## VRh [P4/mmm], +2% strain along [100], no Poisson relaxation
DFT (LDA) results
calculated energy band gap: 0.00 eV

## LiRa2ReO6 [Fm-3m]
hybrid DFT (HSE06) results
calculated energy band gap: 3.22 eV

## AgCd2GaSe4 [Cm]
hybrid DFT (HSE06) results
calculated energy band gap: 0.67 eV
measured: AgCd2GaSe4 (Pmn21): band gap = 1.7 eV (293 K, optical absorption edge)

## LuAsSb [P4/nmm]
DFT-PBEsol results
calculated energy band gap: 0.00 eV

## Cd$_3$Al$_2$S$_5$Se [R3]
AK13 results
calculated energy band gap: 3.48 eV

## Pd$_4$In$_3$Sn$_2$ [C2/m]
HISS results
calculated energy band gap: 0.00 eV

## 1T-TiS2 [P-3m1], +1% uniaxial strain along [0001]
r2SCAN+D3(BJ) results
remark: doubtful: the gap is so narrow that the bands may be crossed or inverted
calculated energy band gap: 0.13 eV
measured: unstrained TiS2 (C6 (CdI2 type), P-3m1): optical gap = 0.7 eV (298 K, near-stoichiometric, slightly Ti-rich)

## MgVF6 [C2/m], +2% biaxial strain in the (100) plane
DFT (r2SCAN) results
calculated energy band gap: 0.70 eV

## FeIrPdGa [F$\bar{4}$3m]
HSE12s results
calculated energy band gap: 0.00 eV

## Sn$_3$Ge$_2$Si$_7$ [P3m1], +2% isotropic strain within the (11$\bar{2}$0) plane
hybrid DFT (HSE06) results
calculated energy band gap: 0.50 eV

## CsTlTcFCl5 [P42mc]
DFT-PBEsol results
calculated energy band gap: 0.00 eV

## C$_6$H$_3$I$_2$NSe$_3$ [P$\bar{1}$]
N12-SX results
calculated energy band gap: 0.94 eV